When NbW (Cmmm) (at 2.5 GPa) is calculated with SevenNet-l3i5 (machine-learned potential), the atomic volume is 16.9 Å3/atom.
When Mn2CoSn (F-43m) (-2.4% uniaxial strain along [111]) is calculated with MACE-MPA-0 (machine-learned potential), the atomic volume is 13.6 Å3/atom.
We ran GGA-PBEsol on B2GaAl2N5 (I-4m2) and found that its atomic volume is 8.6 Å3/atom.
We ran rVV10 on InAlO3 (Cmc2_1) and found that its atomic volume is 12.6 Å3/atom.
We ran PET-MAD-S 1.6 (machine-learned potential) on Ta2MoN3 (R32) (-1% uniaxial strain along [0001]) and found that its atomic volume is 10.5 Å3/atom.
We ran GGA-PBEsol on Ba6HfO8 (Fm-3m) and found that its atomic volume is 20.2 Å3/atom.
We ran WC on Ba2OsH6 (Fm-3m) and found that its atomic volume is 14.1 Å3/atom.
When barium hydride (BaH2) (Pnma) is calculated with r²SCAN, the atomic volume is 18.4 Å3/atom. Experiment gives it a volume of 18.54 Å³/atom (diffraction).
When Mg2LaZnHg (Cmcm) is calculated with r²SCAN, the atomic volume is 24.1 Å3/atom.
We ran MACE-MPA-0 (machine-learned potential) on NaFeO6Cl (P312) (remark: doubtful: it relaxed to a cell whose proportions differ from the given one's by over 8%) and found that its atomic volume is 12.3 Å3/atom.
We ran PET-MAD-S 1.6 (machine-learned potential) on Cs2Au2Zn2Te3Se (Cm) and found that its atomic volume is 33.5 Å3/atom.
When CsK2BiF6 (R3) (at 1.5 GPa) is calculated with PET-MAD-S 1.6 (machine-learned potential), the atomic volume is 20.4 Å3/atom.